DFT results

orthorhombic palladium diselenide; HSEsol (remark: without LO-TO splitting); highest-frequency Γ mode without LO–TO splitting 288 cm-1; vs experiment: highest zone-centre phonon = 271.5 cm⁻¹ (orthorhombic puckered pentagonal layered, 300 K, Raman)
alpha-KHF2 in I4/mcm; LAK (remark: without LO-TO splitting); highest-frequency Γ mode without LO–TO splitting 1282 cm-1; vs experiment: highest zone-centre phonon = 1450 cm⁻¹ (infrared absorption between 90 and 293 K)
α-Sn in Fd-3m; rVV10 (remark: without LO-TO splitting); highest-frequency Γ mode without LO–TO splitting 170 cm-1; vs experiment: Sn (alpha-Sn, diamond structure, Fd-3m): highest zone-centre phonon = 197 cm⁻¹ (film, Raman spectroscopy)
rhombohedral bismuth telluride in R3̄m; vdW-DF2 (remark: without LO-TO splitting); highest-frequency Γ mode without LO–TO splitting 125 cm-1; vs experiment: highest zone-centre phonon = 134 cm⁻¹ (single crystal, 298 K, A1g Raman mode, bulk, Raman spectroscopy)
zinc-blende gallium phosphide in F4̄3m; PET-OMat, harmonic, on a structure that the potential relaxed and DFT didn't (remark: without LO-TO splitting); highest-frequency Γ mode without LO–TO splitting 346 cm-1; vs experiment: highest zone-centre phonon = 367 cm⁻¹ (zinc blende, Raman spectroscopy)
monoclinic bismuth manganite in C2/c; PBE+D3 (remark: without LO-TO splitting); highest-frequency Γ mode without LO–TO splitting 520 cm-1; vs experiment: highest zone-centre phonon = 637.4 cm⁻¹ (300 K, Raman scattering)
zircon-type neodymium vanadate; vdW-DF-cx (remark: without LO-TO splitting); highest-frequency Γ mode without LO–TO splitting 881 cm-1; vs experiment: highest zone-centre phonon = 871.1 cm⁻¹ (Raman)
marshite (copper(I) iodide); rev-vdW-DF2 (remark: without LO-TO splitting); highest-frequency Γ mode without LO–TO splitting 130 cm-1; vs experiment: highest zone-centre phonon = 126 cm⁻¹ (300 K, inelastic neutron scattering)
KLuW2O8 in C2/c; RPBE (remark: without LO-TO splitting); highest-frequency Γ mode without LO–TO splitting 902 cm-1
orthorhombic potassium thioantimonate; vdW-DF-cx (remark: without LO-TO splitting); highest-frequency Γ mode without LO–TO splitting 360 cm-1; vs experiment: highest zone-centre phonon = 390 cm⁻¹ (powder, Raman)
CsCl-type thallium bromide; PBE0 (remark: without LO-TO splitting); highest-frequency Γ mode without LO–TO splitting 23 cm-1; vs experiment: zone-centre TO phonon = 43 cm⁻¹ (infrared reflectivity oscillator fit)
wurtzite InN in P63mc; AM05 (remark: without LO-TO splitting); highest-frequency Γ mode without LO–TO splitting 560 cm-1; vs experiment: InN (F-43m): highest zone-centre phonon = 457 cm⁻¹ (film, Raman scattering)
rock-salt CaS in Fm-3m; optB88-vdW (remark: without LO-TO splitting); highest-frequency Γ mode without LO–TO splitting 229 cm-1; vs experiment: highest zone-centre phonon = 229 cm⁻¹ (single crystal, infrared reflection)
zinc cobaltite (ZnCo₂O₄) in Fd3̄m; RPBE (remark: without LO-TO splitting); highest-frequency Γ mode without LO–TO splitting 654 cm-1; vs experiment: ZnCo2O4 (spinel, Fd-3m): highest zone-centre phonon = 686.31 cm⁻¹ (A1g, highest Raman mode, cation-disordered electrodeposited film, Raman spectroscopy)
ruthenium dioxide (RuO₂) in P4₂/mnm; PBE0 (remark: without LO-TO splitting); highest-frequency Γ mode without LO–TO splitting 796 cm-1; vs experiment: highest zone-centre phonon = 716 cm⁻¹ (rutile, single crystal, B2g, highest of Raman-active modes only, Raman scattering)
ceria (CeO₂); hybrid DFT (HSE06) (remark: without LO-TO splitting); highest-frequency Γ mode without LO–TO splitting 451 cm-1; vs experiment: highest zone-centre phonon = 465 cm⁻¹ (fluorite)